First-principles data

We ran r²SCAN on MgVO3 (Cmcm) (-2% uniaxial strain along [001]) (remark: without LO-TO splitting) and found that its highest-frequency Γ mode without LO–TO splitting is 993 cm⁻¹. We ran SevenNet-l3i5 (machine-learned potential) on TiMo₂SiC₄ (P3m1) (remark: doubtful: it relaxed to a cell whose proportions differ from the given one's by over 8%) and found that its min. optical phonon freq. at Γ (imag. as negative) is 32.31 cm⁻¹. We ran PET-OMat-S (machine-learned potential) on NiS₂ (Pnnm) (remark: without LO-TO splitting) and found that its highest-frequency Γ mode without LO–TO splitting is 406 cm⁻¹. In experiments on NiS2 (Pa-3), the highest zone-centre phonon is 490 cm⁻¹ (Raman). When AuCu6Ge (P-6m2) is calculated with GGA-PBEsol, the formation energy per atom is -0.04 eV atom⁻¹. When SrPdAuAg (I4̄m2) (on the lattice of CaPdAuAg) is calculated with rev-vdW-DF2, the density of states within about 0.2 eV of the Fermi energy is 0.242 states/eV per atom and the Fermi-surface average of v_F is 8.565 10⁵ m/s. We ran GGA-PBEsol on LuCdPO (R3̄m) and found that its elastic stiffness constant C13 is 66.13 GPa, its elastic stiffness constant C33 is 160.3 GPa, its elastic stiffness constant C44 is 60.38 GPa, its polycrystalline Poisson's ratio ν (Hill average) is 0.285, its longitudinal wave velocity of the polycrystalline aggregate is 4.530 km/s and its polycrystalline transverse sound velocity is 2.484 km/s. When BaSrCrTaO₆ (F4̄3m) is calculated with HSE (remark: not the ground state), the V/N is 12.6 Å³/atom. When Hf₃PtSe₈ (P3̄m1) (-0.8% biaxial strain in the (0001) plane) is calculated with HSEsol+SOC, the calculated bandgap is 0.63 eV.